Q: What does r2SCAN+D4 give for tetragonal LiBePS4 (I-4) (remark: doubtful: it includes the strain energy of another functional's geometry)?
A: The formation energy is -0.91 eV per atom.

Task: estimate the GW (G0W0@PBE) result for hexagonal ZnS.
Answer: calculated energy gap 3.45 eV
In the lab, ZnS (P63mc) shows a band gap of 3.91 eV (2H, 2 K, gap at Gamma).

Task: estimate the PBEsol result for cubic Rb2Se.
Answer: volume 41.8 Å³ per atom
As measured, it has a volume of 42.97 Å³/atom (diffraction).

Q: What does PET-OMAD-S (machine-learned potential) give for tetragonal KCu2Se2 (I4/mmm)?
A: The formation energy is -0.54 eV per atom.

Q: What does MACE-MPA-0 (machine-learned potential) give for zincblende CdSe?
A: The volume is 30.3 Å³ per atom.
Experimentally, CdSe (P63mc) has a volume of 28.05 Å³/atom (diffraction).

Task: estimate the r2SCAN result for cubic ScCuSn (F-43m).
Answer: volume 19.9 Å³ per atom

Task: estimate the PBEsol result for rhombohedral ordered Sc0.5In0.25Al0.25N (R3m).
Answer: c13 99.20 GPa, c33 439.2 GPa, c44 120.8 GPa, Hill-averaged Poisson ratio 0.238, aggregate compressional wave velocity VP 8.429 km/s and isotropic aggregate VS 4.943 km/s

Task: estimate the LDA result for hexagonal CaSe (P63/mmc).
Answer: volume 29.8 Å³ per atom

Task: estimate the PW91 result for NiAs-type NiTe.
Answer: D(E) averaged from about 0.2 eV below to about 0.2 eV above EF 0.599 states/eV per atom and average band velocity magnitude at EF 4.897 10⁵ m/s

Task: estimate the PBEsol result for tetragonal ScAu4 (I4/m).
Answer: K0 157 GPa

Task: estimate the PET-OMAD-S (machine-learned potential) result for tetragonal ordered Ta0.5Nb0.5Mo (P4/mmm).
Answer: formation energy -0.14 eV per atom

Q: What does PBEsol give for CuAu-ordered Ga0.5Al0.5As (-0.8% uniaxial strain along [001])?
A: The orientationally averaged effective hole mass (harmonic average) is 0.158 m0, the modulus of rigidity (Hill average) is 41.27 GPa, the Hill-averaged Young's modulus is 103.8 GPa, the c11 is 134.1 GPa and the c12 is 28.03 GPa.

Q: What does rev-vdW-DF2 give for cubic CoAl (Pm-3m) (on the lattice of RuAl)?
A: The D(E) averaged from about 0.2 eV below to about 0.2 eV above EF is 0.598 states/eV per atom, the average band velocity magnitude at EF is 2.660 10⁵ m/s, the max. atomic spin moment ms is 0.000 μB, the direction-averaged Drude plasma frequency is 3.669 eV and the mean ρ0 × λ over crystal directions is 17.85 10⁻¹⁶ Ω m².

Task: estimate the HSE06 result for zincblende CdTe (F-43m) (+1.5% biaxial strain in the (111) plane).
Answer: calculated energy gap 1.28 eV
In the lab, unstrained CdTe (β, F-43m) shows a band gap of 1.44 eV (300 K).

Task: estimate the PBEsol result for rutile SnO2 (P42/mnm) (started as Pnnm).
Answer: formation energy -1.78 eV per atom
In experiments on SnO2 (P42/mnm), the formation enthalpy is -138.1 kcal/mol (291 K).

Q: What does LDA give for orthorhombic Sr2PdS3 (Immm) (remark: doubtful: it includes the strain energy of another functional's geometry)?
A: The formation energy is -1.60 eV per atom.

Task: estimate the r2SCAN result for Nb2CS MAX phase (P63/mmc).
Answer: volume 13.8 Å³ per atom

Q: What does PET-MAD-S 1.6 (machine-learned potential) give for cubic Li2S (+1.5% biaxial strain in the (110) plane) (remark: without LO-TO splitting)?
A: The maximum zone-center phonon frequency (no LO-TO splitting) is 369 cm⁻¹.
Experimentally, unstrained Li2S (Fm-3m) has a highest zone-centre phonon of 373 cm⁻¹ (powder, Raman spectroscopy).

Task: estimate the PBEsol result for trigonal ZrNbSi (P3m1) (remark: doubtful).
Answer: room-temperature resistivity 24.1 μΩ-cm

Task: estimate the PBEsol result for YAlN2 (P3m1) (+3% biaxial strain in the (0001) plane).
Answer: strain along the (0001) plane normal -3.650 %

Q: What does PET-OMAD-S (machine-learned potential) give for tetragonal ZrRuNiSi2 (I-4m2)?
A: The modulus of rigidity (Hill average) is 85.96 GPa, the Hill-averaged Young's modulus is 222.6 GPa, the c11 is 255.6 GPa, the c12 is 148.0 GPa, the c13 is 128.7 GPa and the c33 is 308.0 GPa.

Task: estimate the PBEsol result for zincblende InP.
Answer: calculated minimum vertical band gap 0.558 eV
When it is measured, the band gap is 1.35 eV (sphalerite, at Γ).

Task: estimate the AM05 result for cubic K4HI3 (Pm-3m) (remark: doubtful: the cell and its end members may not have kept one structure).
Answer: E_mix (ref. KI and KH, both Fm-3m) 68.02 meV/atom

Q: What does GW (G0W0@PBE) give for trigonal Mg3Sb2 (P-3m1) (at 1 GPa)?
A: The calculated minimum vertical band gap is 1.712 eV.

Task: estimate the PBEsol result for zincblende ZnSe (F-43m) (at 3 GPa) (remark: without LO-TO splitting).
Answer: maximum zone-center phonon frequency (no LO-TO splitting) 225 cm⁻¹
Experiment gives ZnSe (zinc blende, F-43m) at ambient pressure a highest zone-centre phonon of 205 cm⁻¹ (powder, 300 K, Raman scattering).

Q: What does GFN1-xTB (tight binding) give for B2NP (P3m1)?
A: The orientationally averaged effective hole mass (harmonic average) is 0.366 m0, the modulus of rigidity (Hill average) is 174.3 GPa, the Hill-averaged Young's modulus is 412.7 GPa, the c11 is 435.2 GPa and the c12 is 85.20 GPa.

Q: What does PBEsol give for monoclinic ordered Mg0.5Cd0.5Te (Cm)?
A: The volume is 33.8 Å³ per atom.

Q: What does LAK give for rhombohedral B6O (R-3m) (-1% biaxial strain in the (0001) plane)?
A: The strain energy per atom is 3.672 meV/atom and the avg. in-plane stress (+ = tension) is -7.626 GPa.

Q: What does r2SCAN+D3(BJ) give for InAl3P4 (P-4m2) (remark: doubtful)?
A: The average electron effective mass is 0.33 m0.

Task: estimate the LDA result for cubic ordered Nb0.5Ta0.5 (Pm-3m).
Answer: formation energy 0.00 eV per atom

Q: What does r2SCAN give for cubic Mo3TiN4 (Pm-3m) (remark: doubtful)?
A: The D(E) averaged from about 0.2 eV below to about 0.2 eV above EF is 0.728 states/eV per atom.

Task: estimate the PBE result for rock-salt RbI (Fm-3m).
Answer: modulus of rigidity (Hill average) 4.84 GPa, Hill-averaged Young's modulus 12.39 GPa, c11 21.87 GPa, c12 3.20 GPa, c44 3.01 GPa and Hill-averaged Poisson ratio 0.281
In experiments on it, the shear modulus is 5.03 GPa (NaCl structure, polycrystal, 298 K, Voigt-Reuss-Hill average of single-crystal constants, from single-crystal elastic constants), the Young's modulus is 13 GPa (polycrystal, 298 K), the C11 is 25.56 GPa (cubic, single crystal, 300 K), the C12 is 3.82 GPa (cubic, single crystal, 300 K), the C44 is 2.78 GPa (cubic, single crystal, 300 K) and the Poisson's ratio is 0.304 (NaCl structure, polycrystal, 298 K, Voigt-Reuss-Hill average of single-crystal constants, from single-crystal elastic constants).